Q: What does r2SCAN+U+rVV10 give for V2Mn13O30 [R-3, #148]?
A: The enthalpy of formation is -1.8 eV atom⁻¹.

Q: What does r2SCAN+rVV10 give for WTi4O11 [P21/m, #11]?
A: The magnetic moment is 0.0 μB per atom.

Task: estimate the r2SCAN result for Ta5Ti4NaC8Sb2 [R-3m, #166].
Answer: enthalpy of formation -0.8 eV atom⁻¹

Q: What does HSE06 give for SnHfBa2O6 [Fm-3m, #225]?
A: The computed VBM–CBM gap is 6.0 eV.

Task: estimate the r2SCAN result for the (001) surface plane of Nb15CuBa10K4O50 [P2/m, #10].
Answer: adsorption energy of H2O at a cation site -0.84 eV, adsorption energy of NH3 at a cation site -1.25 eV and adsorption energy difference (H2O minus NH3) at a metal or metalloid cation site 0.41 eV

Q: What does r2SCAN give for Pt2K5H2S4O12ICl4 [Cm, #8]?
A: The crystallographic density Dx is 3.28 g cm⁻³, the decomposition energy ΔEd (compound minus competing phases) is 104 meV per atom and the E_coh is 3.85 eV atom⁻¹.

Task: estimate the r2SCAN+D4 result for Sb4Te [P-3m1, #164].
Answer: crystallographic density Dx 6.48 g cm⁻³, decomposition energy ΔEd (compound minus competing phases) 5 meV per atom and Fermi-level density of states 0.05 per eV per atom

Task: estimate the r2SCAN+rVV10 result for Zr3Sc6CsTe12 [P-62m, #189].
Answer: Wulff-averaged surface energy 0.39 J m-2, area fraction of the dominant facet family in the Wulff shape 59 %, degree of flatness of the equilibrium particle shape 2.96, elongation of the Wulff shape 1, sphericity of the equilibrium crystal shape 0.76 and E_f of a 5 nm nanoparticle -1.177 eV atom⁻¹

Q: What does r2SCAN+rVV10 give for AgTa4Se2 [P-4m2, #115]?
A: The V/N is 19 Å³ per atom.

Q: What does r2SCAN give for AlCu2Mg3 [Fd-3m, #227]?
A: The magnetic moment is 0.0 μB per atom.

Task: estimate the r2SCAN result for LiTiW3Si8N16 [P63/mmc].
Answer: V/N 10 Å³ per atom

Q: What does r2SCAN give for the (001) surface plane of LiKSiAs2 [Fddd, #70] (remark: may be polar)?
A: The surface energy γ is 0.7 J m-2.

Q: What does r2SCAN+rVV10 give for NaZr2B5 [R-3m]?
A: The bulk modulus K is 105 GPa.

Task: estimate the HSE06+D3 result for MgLi3Cs4SbTe3 [P21/m, #11].
Answer: enthalpy of formation -1.1 eV atom⁻¹

Q: What does r2SCAN give for a neutral N vacancy in Li12Mg3Hf2Zr7N18 [C2/m] (N-rich)?
A: The energy of formation is 4.1 eV.

Q: What does r2SCAN give for the (110) surface plane of InBiSrBaO6 [Pc, #7] (remark: may be polar)?
A: The surface energy γ is 1.1 J m-2.

Q: What does LDA give for Sn5Ni2 [I4/mmm, #139]?
A: The elastic shear modulus is 32 GPa and the modulus of elasticity is 86 GPa.

Task: estimate the r2SCAN result for La2SiO5 [P21/c].
Answer: hole self-trapping energy 0.64 eV and single-particle level of the hole polaron measured from the VBM 1.70 eV

Task: estimate the r2SCAN result for the (010) surface plane of BeMgP4O12 [C2221, #20].
Answer: surface energy γ 0.9 J m-2

Q: What does r2SCAN+U give for Al2CuBO6 [Pnma, #62]?
A: The bulk modulus K is 210 GPa.

Q: What does r2SCAN give for Ca2MgTe3 [P63/mmc]?
A: The high-frequency dielectric constant ε∞ (r2SCAN) is 6.37.

Task: estimate the r2SCAN+D4 result for SbTe5 [P-3m1, #164].
Answer: magnetic moment 0.0 μB per atom

Task: estimate the r2SCAN result for delta-WN.
Answer: V/N 10 Å³ per atom
Experimentally, it has a volume of 10.23 Å³/atom (diffraction).

Task: estimate the HSE06+D3 result for famatinite Cu3SbS4 [I-42m].
Answer: V/N 19 Å³ per atom
In the lab, it shows a volume of 19.55 Å³/atom (diffraction).